Simulation summary

- In3Al3P2As4 [P3m1], +1.5% biaxial strain in the (0001) plane: SevenNet-l3i5 (machine-learned potential) energy relative to the unstrained cell 4.191 meV/atom, mean in-plane stress, positive in tension 1.729 GPa
- Ta2MoO8 [Cmm2]: r²SCAN hole mass (harmonic mean over directions) 2.374 m_e
- AgPbTeF [#129]: SevenNet-l3i5 (machine-learned potential) bulk modulus 42 GPa
- VSi2 [I4/mmm], on the lattice of VGe2: HSE06 elastic Debye temperature 659.0 K; vs expt.: unstrained VSi2 (P6222): Debye temperature 660 K (calorimetric, low-temperature specific heat)
- C6H2F2N2O [#19]: rVV10 volume 11.2 Å³/atom
- Rh4InAl3 [#123], -3% biaxial strain in the (001) plane: PBEsol+DMFT largest lasting moment of a d shell in the paramagnet 0.035 μB, largest instantaneous moment of a d shell 1.118 μB, mass enhancement of the quasiparticles 1.073
- C26H16O2 [#14]: r²SCAN+D3(BJ) lattice constant a 17.63 Å, lattice constant b 7.358 Å, lattice constant c 6.571 Å, density 1.420 g/cm³, mean distance to the nearest neighbour 1.164 Å, β of the conventional cell 98.44 °; vs expt.: a = 17.914, b = 7.661, c = 6.658 Å (single crystal, 296 K, single-crystal X-ray diffraction, on the paper's own axes)
- In3Ga2N2As3 [Cm]: r²SCAN density of states within about 0.2 eV of the Fermi level 0.050 states/eV per atom
- Fe6CoNi [#187]: PBEsol+SOC net magnetic moment 2.15 μB/atom
- AgCu3 [#129]: WC formation energy 0.05 eV/atom
- LaCuAuSn2 [#119]: PBEsol+D3(BJ) formation energy -0.55 eV/atom
- WAlO4 [#113]: N12 (remark: doubtful: it includes the strain energy of another functional's geometry) energy relative to the Cmmm order 98.72 meV/atom
- InBPSb [P3m1], -3.6% uniaxial strain along [1-100], other dimensions held: r²SCAN energy relative to the unstrained cell 14.10 meV/atom, uniaxial stress, positive in tension -5.791 GPa
- S [#2], at 1 GPa: r²SCAN+D3(BJ) longest distance from S to its first shell of neighbours 2.051 Å, change in volume -6.948 %
- KHgCl3 [#221]: LDA (remark: without LO-TO splitting) highest zone-center phonon frequency 264 cm-1
- Pb3CdTe4 [#166], -1.2% biaxial strain in the (0001) plane: r²SCAN volume 32.7 Å³/atom